First-principles data

When Cu (Fm-3m) is measured, the volume is 11.79 Å³/atom (293 K, diffraction).
Task: estimate the GGA-PBE result for fcc copper.
Answer: cell volume per atom 12 Å3/atom